Simulation summary

tetragonal HfRuPdSi2 in I-4m2, with the lattice vectors of HfRuNiSi2 by DFT-PBEsol -> density of states N(E) averaged over approximately E_F ± 0.2 eV 0.354 states/eV per atom
zinc blende BeTe, +1.5% isotropic strain within the (001) plane by DFT-PBE -> average high-frequency dielectric constant 7.512, mean long-wavelength refractive index 2.741, optical anisotropy Δn (n_e − n_o) -0.034; vs experimental value: unstrained BeTe (F-43m): electronic permittivity = 6.9, refractive index = 2.65 (at 589 nm)
cubic K2NaRhF6 in Fm-3m by DFT-PBEsol -> m_e* 1.80 mₑ
zinc blende AlAs, external pressure of 0.5 GPa by WC -> directional harmonic mean hole mass ⟨1/m_h*⟩⁻¹ 0.232 mₑ
cubic TaW2Mo in F-43m by PBE+SOC -> E_form -0.10 eV/atom
trigonal Pb2CdS3 in P-3m1 by DFT (LDA) -> mean atomic volume 22.8 Å³/atom
hexagonal NaIn2 in P63/mmc by DFT (LDA) -> density of states N(E) averaged over approximately E_F ± 0.2 eV 0.306 states/eV per atom
CsCl-type CsBr in Pm-3m, at 4 GPa by r²SCAN+D3(BJ) -> calculated band gap 5.12 eV; vs experimental value: CsBr (CsCl type, Pm-3m) at ambient pressure: band gap = 7.3 eV (mostly low-temperature values)
calcite LuBO3 in R-3c by DFT-PBEsol -> incompressibility 156 GPa
fluorite-type AuGa2 by DFT-PBEsol -> room-temperature resistivity 9.6 uOhm cm; vs experimental value: resistivity = 13 μΩ cm (295 K, quoted from Jan et al.)
rhombohedral Al4P3As in R3m by hybrid DFT (HSE06) -> calculated smallest direct gap 3.017 eV
Ga2BP3 in P3m1 by DFT-PBEsol -> incompressibility 100 GPa
B1 LiCl, external pressure of 6 GPa by DFT-PBEsol -> mean atomic volume 14.4 Å³/atom; vs experimental value: LiCl (Fm-3m) at ambient pressure: volume = 17.00 Å³/atom (diffraction)
tetragonal RhNiAl2 in P4/mmm by DFT-PBEsol -> room-temperature resistivity 9.9 uOhm cm
Ca2ZnN2 in I4/mmm, at 8 GPa by DFT-PBEsol (remark: without LO-TO splitting) -> highest phonon wavenumber at q = 0 (without LO–TO splitting) 719 1/cm
trigonal InScN2 in P3m1 by MS2 -> calculated band gap 1.47 eV